Computed values

1. chalcopyrite MgSiN2, (110) surface plane, slab thickness = 14.7 Å: HSE06@PBE ionisation energy 6.24 eV
2. O1-NiO2 (P-3m1), Co substituting for Ni, under -0.5% of biaxial strain in the (0001) plane, 1 in 9: LDA+U (remark: doubtful: it relaxed to a cell whose proportions differ from the given one's by over 8%) net spin magnetic moment per cell 1 Bohr magnetons, largest atomic spin magnetic moment 0.953 Bohr magnetons
3. WMo4C5 (Amm2), (010) surface plane, slab thickness = 7.2 Å: r2SCAN meta-GGA (remark: doubtful: it includes the strain energy of another functional's geometry) specific surface energy 3.62 J/m^2
4. Li2SiO3 (Cmc2_1): DFT (PBEsol) theoretical density 2.537 g/cm3, mean NN distance 1.725 Å, unit-cell parameter a 9.379 Å, b-axis length 5.380 Å, c lattice constant 4.669 Å, average nearest-neighbor distance around Si (CN = 4) 1.648 Å; vs observed: density = 2.52 g/cm³, a = 9.394, b = 5.404, c = 4.649 Å (298 K, diffraction, on the paper's own axes)
5. β-Si3N4, (0001) surface plane, slab thickness = 7.3 Å: optB88-vdW (remark: doubtful: it includes the strain energy of another functional's geometry) specific surface energy 3.09 J/m^2; vs observed: Si3N4 (phase not stated): mean surface energy = 1.8 J/m² (clean powder surface)
6. ZrTaC2 (R-3m), (11-20) surface plane, slab thickness = 9.6 Å: DFT (PBE) E_vac − EF 3.62 eV
7. Bi3Te2Se (P3m1): PBE+D3 bulk modulus K 35 GPa
8. NiSi (Pmmn): LDA (VWN) DOS within ~0.4 eV of EF 0.273 states/eV per atom
9. Hf3S3Te2Se (P31m): PBE+D3(BJ) theoretical density 7.244 g/cm3, mean NN distance 2.622 Å, unit-cell parameter a 6.431 Å, c lattice constant 6.181 Å, average nearest-neighbor distance around Se (CN = 3) 2.674 Å, average nearest-neighbor distance around Te (CN = 3) 2.878 Å
10. Li6ZnCl8 (Fm-3m), neutral interstitial Cu atom (Cu_i), simulation box of 30 atoms: RPBE (remark: doubtful) theoretical largest eigenvalue gap in the neighborhood of the Fermi level 0.474 eV
11. Th2SiGeO8 (I-4m2): DFT-LDA cell volume per atom 13.6 Å3/atom
12. rocksalt LaSe, neutral La interstitial (La_i), simulation box of 32 atoms: DFT (PBE) DOS within ~0.4 eV of EF 0.616 states/eV per atom
13. cubic CsPbBr3: r2SCAN meta-GGA cell volume per atom 41.9 Å3/atom; vs observed: volume = 40.45 Å³/atom (diffraction)
14. VSnO4 (Cmmm), (100) surface plane, slab thickness = 6.5 Å: vdW-DF-C09 ionisation energy 6.55 eV
15. Mo4W2CoIr (Pm): DFT (PBE) magnetization M 0.21 μ_B/atom
16. tetragonal ZrOS, (100) surface plane, slab thickness = 9.0 Å: r2SCAN+D3(BJ) EA 4.22 eV
17. MgHfRe2Fe2 (Pm), neutral Fe-site vacancy (V_Fe) (site 1 of 3), simulation box of 36 atoms: r2SCAN meta-GGA DOS within ~0.4 eV of EF 0.736 states/eV per atom, electron spin polarization in an energy window around EF 0.18 %, net spin magnetic moment per cell 19.68 Bohr magnetons, largest atomic spin magnetic moment 2.304 Bohr magnetons
18. w-BN (P6_3mc), (0001) biaxial strain, ε∥ = +1.5%: SCAN theoretical largest eigenvalue gap in the neighborhood of the Fermi level 5.835 eV, theoretical highest occupied to lowest unoccupied eigenvalue gap 5.835 eV; vs observed: unstrained BN (hexagonal (α-BN), P63/mmc): band gap = 6.0 eV (approximate)
19. TiPt3Si4 (Pm), Ga substitutional on Si (Ga_Si) (site 1 of 4), 1 of 16 replaced: r2SCAN meta-GGA unit-cell parameter a 5.551 Å, b-axis length 3.574 Å, c lattice constant 6.197 Å, avg. dopant–NN distance (8 neighbors) 2.665 Å, ΔV/V (per-atom volumes) 0.524 %
20. IrPtSi2 (P2_1/m), (010) surface plane, slab thickness = 3.5 Å: DFT (PBE) E_vac − EF 4.68 eV
21. B2 AlNi, (110) surface plane, slab thickness = 4.1 Å: r2SCAN meta-GGA E_vac − EF 4.85 eV; vs observed: work function = 4.81 eV (CsCl structure (B2), (110) face, photoemission low-energy cutoff)
22. CoNiCu2 (Pmmm): MACE-MPA-0 (machine-learned potential) cell volume per atom 11.5 Å3/atom
23. S (P3_121), substitutional Se impurity (Se_S), 1 of 27 replaced: PBEsol+D3 (remark: doubtful: it includes the strain energy of another functional's geometry) substitution energy E_sub 0.25 eV
24. Ru2Al3, thin film exposing the (001) face, thickness ≈ 14 Å, Ge substituted for the outermost Al: rSCAN DOS within ~0.2 eV of EF 0.236 states/eV per atom